Calculated properties

According to r2SCAN+rVV10, RbAuSe (Cmcm) has a min ω_opt(Γ) of 19 1/cm and a maximum zone-center phonon frequency with LO-TO splitting of 243 1/cm.

At the a learned potential, harmonic, on a structure that the potential relaxed and DFT didn't level, Cs1 F6 Hf1 Na1 (F-43m) shows a lowest zone-center optical phonon frequency (MLIP, imaginary shown as negative) of 86 1/cm, a ML-potential frequency of the top Gamma-point phonon excluding the LO shift of 598 1/cm, a lowest phonon frequency at cell-doubling wavevectors from a machine-learning potential (negative if imaginary) of 41 1/cm, an imaginary soft-mode frequency from an ML potential (most negative value, 0 if none) of 0 1/cm, a maximum phonon frequency (machine-learning potential) of 598 1/cm and an average phonon frequency from a machine-learning interatomic potential of 229 1/cm.

According to DFT (PBEsol), lithium tetrafluoroaluminate (LiAlF4) (P21/c) has a net magnetization of 0.0 μB per atom.

At the r2SCAN+D4 level, actinium oxybromide (AcOBr) (P4/nmm) shows a min ω_opt(Γ) of 90 1/cm, a maximum zone-center phonon frequency with LO-TO splitting of 505 1/cm and a minimum eigenvalue of the static dielectric tensor of 10.21.

At the DFT (r2SCAN) level, Br5 Ga2 H1 Sr1 (P212121) (window: 120 400) shows a position of the strongest Raman peak between 120 and 400 cm⁻¹ of 171 1/cm, a dS/dΩ of the strongest Raman line within 120–400 cm⁻¹ of 291.9 10⁻⁹ per cm and steradian, a combined scattering efficiency of all Raman peaks from 120 to 400 cm⁻¹ (longitudinal optical phonons omitted) of 479.0 10⁻⁹ per cm and steradian, a fraction of the full spectrum's integrated Raman intensity due to the strongest line from 120 to 400 cm⁻¹ of 28 % and a maximum zone-center phonon frequency without the nonanalytic correction of 1962 1/cm.

According to DFT (r2SCAN), CuZn2GaS4 (I-42m) has a cell volume per atom of 19 Å3/atom. As measured, it has a volume of 19.03 Å³/atom (299 K, diffraction).

According to DFT (r2SCAN), RbMnSe2 (I-4m2) has a site magnetic moment (max.) of 3.94 μB, a volume magnetization μ0M of 0.41 T, a Fermi-level spin polarization magnitude of 100 % and an energy of the lowest non-ferromagnetic order relative to the ferromagnetic state of 34 meV per magnetic atom.

At the r2SCAN+rVV10 level, CuScS2 (P3m1) shows a ρ of 4.00 g/cm^3, a formation energy with respect to competing phases of -30 meV per atom and a cohesive energy Ec of 5.13 eV atom⁻¹.